DFT results

| compound | symmetry | system | theory | remark | result | lab value |
|---|---|---|---|---|---|---|
| La2CoO4 | I4/mmm | - | DFT-PBEsol | - | lattice constant a 3.767 Å; lattice constant c 12.66 Å; density 7.407 g/cm³; mean distance to the nearest neighbour 2.121 Å; shortest distance from Co to its first shell of neighbours 1.883 Å; longest distance from Co to its first shell of neighbours 1.883 Å | - |
| ordered In0.25Ga0.5Al0.25As | R3m | -3% uniaxial strain along [0001], other dimensions held | DFT-PBE | doubtful: the gap is so narrow that the bands may be inverted | hole mass (harmonic mean over directions) 0.125 m_e | - |
| Sc2GaAl3N6 | Cm | - | optB88-vdW | - | energy of formation -1.46 eV/atom | - |
| CaSn | Cmcm | - | DFT-PBEsol | - | volume 29.4 Å³/atom | - |
| B2 RuGa | Pm-3m | - | DFT-PBEsol | - | density of states within about 0.2 eV of the Fermi level 0.873 states/eV per atom; mean Fermi velocity 4.928 10⁵ m/s | - |
| Zr2PtNiSn2 | R3m | - | DFT-PBE | - | hole mass (harmonic mean over directions) 0.615 m_e | - |
| SrHf5 | P2/m | - | DFT (LDA) | - | density of states within about 0.2 eV of the Fermi level 1.273 states/eV per atom | - |
| Bi2SSeTe | P21/m | - | DFT-HSE06 | - | theoretical band gap 0.59 eV | - |
| ZnIn2GeO6 | P-6m2 | on the lattice of ZnIn2SnO6 | HSEsol | - | theoretical smallest direct gap 0.362 eV | - |
| ordered Hf0.5Zr0.25Ti0.25O2 | R3m | - | r2SCAN+D3(BJ)-ATM | - | volume 10.4 Å³/atom | - |
| Sc2MgO4 | R3m | - | DFT-PBEsol | - | lattice constant a 3.383 Å; lattice constant c 25.60 Å; density 3.499 g/cm³; mean distance to the nearest neighbour 2.015 Å; shortest distance from O to its first shell of neighbours 1.958 Å; longest distance from O to its first shell of neighbours 2.206 Å | - |
| Ga2NAs | P3m1 | - | DFT-r2SCAN | - | density 5.676 g/cm³; mean distance to the nearest neighbour 2.116 Å; lattice constant a 3.603 Å; lattice constant c 11.89 Å; mean distance from the As site to its 4 nearest neighbours 2.357 Å | - |
| ordered Cd0.5Hg0.5CaS2 | P3m1 | - | DFT-r2SCAN | - | energy of formation -1.32 eV/atom | - |
| cubic BaTiO3 | - | -1% uniaxial strain along [111] | rigid-ion Morse (force field) | - | energy relative to the unstrained cell 1.255 meV/atom; uniaxial stress, positive in tension -3.138 GPa | - |
| delta3-MoN | - | - | MACE-MPA-0 (machine-learned potential) | - | volume 9.9 Å³/atom | volume = 10.01 Å³/atom (diffraction) |
| ordered Mg0.5Zn0.5SnO3 | R3 | - | SevenNet-0 (machine-learned potential) | - | elastic constant C44 38.55 GPa; Poisson's ratio (Hill average) 0.341; longitudinal speed of sound in a polycrystal 5.961 km/s; transverse speed of sound in a polycrystal 2.932 km/s; elastic Debye temperature 430.2 K | - |